First-principles data

Formula; Space group; Case; observed; Functional; Remark; Calculated energy band gap [eV]
SnHg5Se5Te; P3m1; -; -; GGA-PBEsol; -; 0.00
Al3In2As2Sb3; R3m, No. 160; -4.5% biaxial strain in the (0001) plane; -; HSE06 hybrid DFT; -; 0.98
AlSb; P63/mmc; +1% biaxial strain in the (0001) plane; unstrained AlSb (zincblende, F-43m): band gap 1.63 eV; DFT-LDA; -; 0.00
SnMgCs2Te4; I-42m, No. 121; -; -; DFT-LDA; -; 1.05
stannite ZnAg2GeS4; -; -; band gap 2.5 eV (tetragonal); DD-RSH-CAM; -; 2.15
Ti4In3; P6/mmm; -; -; HSE03; -; 0.00
CoNi3Ag2; P2/m; -; -; HSE06 hybrid DFT; doubtful: the cell isn't fully relaxed; 0.00
Ca3SiO; Imma, No. 74; -2.4% uniaxial strain along [010]; unstrained Ca3SiO (Imma): band gap 0.87 eV (powder, diffuse reflectance); WC; -; 0.00